Computed values

At the rVV10 level, C20H20AsF6O4S12 [P-1] (at 4 GPa) shows a lattice parameter a of 5.179 Å, a cell length b of 8.908 Å, a unit-cell edge length c of 15.48 Å, a calculated density of 2.320 g/cm3, an average nearest-neighbor distance ⟨dNN⟩ of 1.348 Å and a minimum first-shell distance around H of 1.088 Å. When C20H20AsF6O4S12 (P-1) is measured, a = 5.752, b = 9.428, c = 15.874 Å (single crystal, 293 K, single-crystal X-ray diffraction, on the paper's own axes).
According to r2SCAN, Hf2SnGeO8 [I-4m2] has a lattice parameter a of 6.702 Å, a unit-cell edge length c of 6.536 Å, a calculated density of 7.650 g/cm3, an average nearest-neighbor distance ⟨dNN⟩ of 1.884 Å, a minimum first-shell distance around Ge of 1.759 Å and a largest Ge–ligand distance in the first coordination shell of 1.759 Å.
At the HSE06+D3 level, C2H8N2 [P21/c] shows a lattice parameter a of 5.000 Å, a cell length b of 5.109 Å, a unit-cell edge length c of 7.079 Å, a calculated density of 1.183 g/cm3, an average nearest-neighbor distance ⟨dNN⟩ of 1.056 Å and a ∠(a, c) of the conventional cell of 111.0 °. Measurements on it find a = 5.065, b = 7.181, c = 5.508 Å (224 K, X-ray diffraction, on the paper's own axes).
At the HSE06 level, alpha-B [R-3m] (+1.6% uniaxial strain along [11-20]) shows a lattice parameter a of 4.882 Å, a unit-cell edge length c of 12.49 Å, a calculated density of 2.482 g/cm3, an average nearest-neighbor distance ⟨dNN⟩ of 1.719 Å, a minimum first-shell distance around B of 1.666 Å and a largest B–ligand distance in the first coordination shell of 2.060 Å. When unstrained B (R-3m) is measured, a = 4.907, c = 12.566 Å (X-ray diffraction). When unstrained B (β-rhombohedral, R-3m) is measured, the density is 2340 kg/m³.
According to r2SCAN, BaAgPO4 [P-42c, no. 112] has a lattice parameter a of 5.630 Å, a unit-cell edge length c of 8.670 Å, a calculated density of 4.111 g/cm3 and an average nearest-neighbor distance ⟨dNN⟩ of 1.812 Å.
At the r2SCAN level, Zr2PdMn3Al2 [P3m1, no. 156] (no spin) shows a lattice parameter a of 4.291 Å, a unit-cell edge length c of 7.835 Å, a calculated density of 6.748 g/cm3 and an average nearest-neighbor distance ⟨dNN⟩ of 2.456 Å.
At the r2SCAN+D3(BJ) level, Mo2ReS3Se3 [Cm, no. 8] shows a lattice parameter a of 12.79 Å, a cell length b of 3.225 Å, a unit-cell edge length c of 9.827 Å, a calculated density of 6.830 g/cm3, an average nearest-neighbor distance ⟨dNN⟩ of 2.427 Å and a ∠(a, c) of the conventional cell of 121.4 °.
According to r2SCAN+rVV10, WNb3S7Te [Pm, no. 6] (+1.2% biaxial strain in the (001) plane) has a lattice parameter a of 5.858 Å, a cell length b of 3.385 Å, a unit-cell edge length c of 12.55 Å, a calculated density of 5.435 g/cm3, an average nearest-neighbor distance ⟨dNN⟩ of 2.477 Å and a minimum first-shell distance around W of 2.402 Å.
According to r2SCAN, CoNiW2P4 [P-3m1, no. 164] (at 3 GPa) has a lattice parameter a of 3.294 Å, a unit-cell edge length c of 11.11 Å, a calculated density of 9.686 g/cm3, an average nearest-neighbor distance ⟨dNN⟩ of 2.307 Å, a minimum first-shell distance around Co of 2.237 Å and a largest Co–ligand distance in the first coordination shell of 2.237 Å.
According to r2SCAN, ZnIrBr6 [R-3] has a lattice parameter a of 6.383 Å, a unit-cell edge length c of 17.15 Å, a calculated density of 6.067 g/cm3 and an average nearest-neighbor distance ⟨dNN⟩ of 2.507 Å.
At the r2SCAN level, Ti4N3 [I4/mmm, no. 139] (at 5 GPa) shows a lattice parameter a of 4.188 Å, a unit-cell edge length c of 8.453 Å, a calculated density of 5.230 g/cm3, an average nearest-neighbor distance ⟨dNN⟩ of 2.054 Å, a minimum first-shell distance around N of 1.997 Å and a largest N–ligand distance in the first coordination shell of 2.113 Å.
At the r2SCAN level, Cu3GeTe4 [I-42m, no. 121] shows a lattice parameter a of 5.932 Å, a unit-cell edge length c of 11.90 Å, a calculated density of 6.137 g/cm3 and an average nearest-neighbor distance ⟨dNN⟩ of 2.557 Å.